HSE06@PBE predicts that gallium on the mercury site (GaHg) in a sheet of HgO4S (1 in every 4 substituted) (remark: doubtful) has a calculated maximum gap around the Fermi energy of 1.881 eV.
r2SCAN predicts that cubic BiNb3 [No. 223] has a bulk modulus of 168 GPa.
PBE predicts that monoclinic Ag2Bi2Cs3K [No. 6] has a longitudinal sound speed in the polycrystalline material of 1.935 km s⁻¹, a vt (polycrystal) of 0.986 km s⁻¹ and a Debye temperature (elastic) of 93.18 K.
PBE0@PBE gives trigonal CdS3Zn2 [No. 156] a calculated maximum gap around the Fermi energy of 3.256 eV and a calculated energy gap between occupied and unoccupied states of 3.256 eV.
PBEsol predicts that the (110) surface of NbO [Pm-3m] (4.0 Å film) has an electron work function of 3.2 eV.
r2SCAN+rVV10 predicts that a neutral rhenium monovacancy (VRe) in rhombohedral Ag2Cl6Re [No. 148] (simulation box of 36 atoms) has a net spin magnetic moment per cell of 5 μB and a max. atomic spin moment ms of 1.834 μB.
HSEsol gives monoclinic As2Br2HfTi [No. 6] a calculated smallest valence-to-conduction band gap at the same k-point of 1.669 eV.
LDA gives hexagonal CrP [No. 194] an a-axis length of 3.018 Å, a unit cell dimension c of 5.905 Å, a crystal density of 5.917 g/cm3, an average nearest-neighbour interatomic distance of 2.284 Å and a shortest interatomic distance of 2.284 Å. In experiments on CrP (Pnma), the density is 5.49 g/cm³ (theoretical density).
rev-vdW-DF2 gives the (110) facet of herzenbergite (SSn) (7.6 Å thick layer) (remark: doubtful: it includes the strain energy of another functional's geometry) a surface formation energy of 0.5 J/m^2.
PBEsol predicts that the (110) surface of W5Mo2 [C2/m] (12.9 Å film) has a surface formation energy of 3.7 J/m^2.
optB88-vdW gives Ti2GeNiSi2 [C2] a DOS within ~0.4 eV of EF of 0.817 states/eV per atom.
HSE06@PBE gives the (100) facet of tetragonal GeLi2PbS4 [No. 121] (16.2 Å thick layer) an IP of 6.8 eV.
PBEsol predicts that the (100) surface of In2Ga3PAs4 [I-4m2] (4.1 Å film) has an average nearest-neighbour interatomic distance of 2.430 Å, a slab thickness between the outermost nuclei of 3.032 Å and a shortest interatomic distance of 2.396 Å.
PBE gives boron on the nitrogen site (BN) (site 3 of 4) in trigonal MoN2W [No. 156] (6.25% B-doped) an a-axis length of 2.870 Å, a unit cell dimension c of 11.52 Å, an average nearest-neighbor distance at the 6-coordinate dopant site of 2.195 Å and a relative variation of the volume per atom of 0.576 %.
LDA predicts that monoclinic AuCu2Ni [No. 10] has a DOS within ~0.4 eV of EF of 0.600 states/eV per atom.
PBEsol predicts that a neutral scandium monovacancy (VSc) in cubic AlN4Sc3 [No. 221] (simulation box of 32 atoms) has an average outward movement of the atoms coordinating the defect site of 0.088 Å and a largest displacement of a host atom of 0.116 Å.
WC predicts that the (11-20) surface of wurtzite ZnS [P63mc] (7.7 Å film) (remark: doubtful: it includes the strain energy of another functional's geometry) has a surface formation energy of 0.5 J/m^2.
r2SCAN predicts that a (111) slab of MnPt3 (thickness ~9 Å, Ta replacing the outermost Mn atoms) has a degree of spin polarisation around EF of 16.41 % and a max. atomic spin moment ms of 4.120 μB.
PBE gives the (010) facet of orthorhombic CdO2Zn [No. 26] (12.1 Å thick layer) an IP of 5.5 eV.
PBE gives nitrogen on the carbon site (NC) (site 1 of 2) in monoclinic C2GeSi3 [No. 4] (1 in every 8 substituted) an a-axis length of 3.288 Å, a unit cell dimension b of 5.555 Å, a unit cell dimension c of 8.957 Å, an average nearest-neighbor distance at the 4-coordinate dopant site of 1.942 Å and a relative variation of the volume per atom of 0.196 %.
WC gives the (11-20) surface of Li2TaNbO6 [R-3] (5.2 Å film) (remark: doubtful: the cells may differ in a second way, such as a distortion that only some of them made, so their differences needn't come from the stated change) a conduction band minimum below the vacuum level of 3.1 eV.
r2SCAN gives tetragonal LaC2 [I4/mmm] a DOS within ~0.2 eV of EF of 0.321 states/eV per atom and an average Fermi velocity of 7.559 10⁵ m/s.
PBE gives orthorhombic CdSe2Te2Zn3 [No. 35] an a-axis length of 8.577 Å, a unit cell dimension b of 8.617 Å, a unit cell dimension c of 6.058 Å, a crystal density of 5.353 g/cm3, an average nearest-neighbour interatomic distance of 2.580 Å and a mean Se–neighbor distance (4 nearest neighbors) of 2.571 Å.
HSE06+D3(BJ) predicts that Ge3Si3N8 [R3] has a calculated maximum gap around the Fermi energy of 4.409 eV and a calculated energy gap between occupied and unoccupied states of 4.409 eV.
PBEsol predicts that the (11-20) surface of Hf4C3N [R-3m] (8.1 Å film) has an average nearest-neighbour interatomic distance of 2.198 Å, a slab thickness between the outermost nuclei of 6.448 Å and a shortest interatomic distance of 2.153 Å.
PBEsol predicts that a neutral zinc monovacancy (VZn) (site 2 of 4) in rhombohedral MgO5Zn4 [No. 160] (30-atom supercell, referenced to the pure elements) has an E_f of 5.5 eV.
LDA predicts that ε-GaTe (remark: doubtful: the gap is so narrow that the bands may be crossed or inverted) has a calculated smallest valence-to-conduction band gap at the same k-point of 0.436 eV. As measured, GaTe (P63/mmc) has a smallest direct gap of 1.45 eV (film, optical transmission).
PBEsol predicts that neutral antisite antimony on the bismuth sublattice (SbBi) (site 2 of 3) in a sheet of Bi3SbTe6 (simulation box of 20 atoms) has an IP of 5.3 eV.
GFN1-xTB (tight binding) predicts that a neutral silicon monovacancy (VSi) (site 1 of 3) in monoclinic Ge3Si [No. 8] (simulation box of 36 atoms) has a calculated energy gap between occupied and unoccupied states of 0.000 eV.
PBEsol gives the (11-20) facet of trigonal CoFeNi [No. 156] (4.9 Å thick layer) a DOS within ~0.2 eV of EF of 1.240 states/eV per atom, a degree of spin polarisation around EF of -67.51 % and a max. atomic spin moment ms of 2.880 μB.
GFN1-xTB (tight binding) gives arsenic on the tin site (AsSn) in trigonal Ge3Si4Sn [No. 156] (1 in every 4 substituted) a DOS within ~0.4 eV of EF of 0.178 states/eV per atom.
r2SCAN predicts that rhombohedral LiNaNb2O6 [No. 146] has a ΔEf of -2.8 eV/atom.